DFT results

HSE06 predicts that BaSrB$_2$S$_5$ (P1) (remark: doubtful: it includes the strain energy of another functional's geometry) has an excess enthalpy over a mechanical mixture of P1 Sr$_2$B$_2$S$_5$ and P1 Ba$_2$B$_2$S$_5$ of 17.81 meV per atom. Experiment gives unstrained Ga0.5In0.5P (alloy, F-43m) a band gap of 1.98 eV. r²SCAN gives CuAu-ordered InGaP$_2$ (P$\bar{4}$m2) ([001] axis strained uniaxially by -1%) a calculated E$_g$ (direct) of 1.387 eV. Measurements on unstrained CuAlS2 (I-42d) find a band gap of 3.45 eV. HISS predicts that chalcopyrite CuAlS$_2$ (I$\bar{4}$2d) (ε$_{biax}$ = +1.5% in the (110) plane) has a calculated E$_g$ (direct) of 3.774 eV, a total energy per atom referenced to zero strain of 4.118 meV per atom and an average in-plane stress (σ$_{xx}$ + σ$_{yy}$)/2 (tensile > 0) of 2.345 GPa. PET-OMat-S (machine-learned potential) gives PdRhIn2 (Fm-3m) an elastic stiffness c11 of 118.8 GPa, an elastic stiffness c12 of 125.0 GPa and an elastic stiffness c44 of 55.52 GPa. In the lab, YOF (R-3m) shows a volume of 13.10 Å³/atom (diffraction). SevenNet-l3i5 (machine-learned potential) gives tetragonal YOF a volume per atom of 14 Å3/atom. rVV10 predicts that Ti$_6$PdIn (Pm$\bar{3}$) has a volume per atom of 17 Å3/atom. N12 gives Ga$_2$Al$_5$As$_4$Sb$_3$ (R3m) an elastic stiffness c44 of 32.90 GPa, a Poisson's ratio ν$_H$ in the Hill approximation of 0.256, a Vickers hardness (empirical model) of 5.491 GPa, a polycrystalline longitudinal sound velocity of 4.985 km/s, a v$_t$ (polycrystal) of 2.854 km/s and an elastic Debye temperature θ$_D$ of 323.0 K. rVV10 predicts that LuScTe$_2$BrCl (Pmm2) (ε$_{biax}$ = +1.5% in the (001) plane) has a total energy per atom referenced to zero strain of 4.017 meV per atom and an average in-plane stress (σ$_{xx}$ + σ$_{yy}$)/2 (tensile > 0) of 1.322 GPa.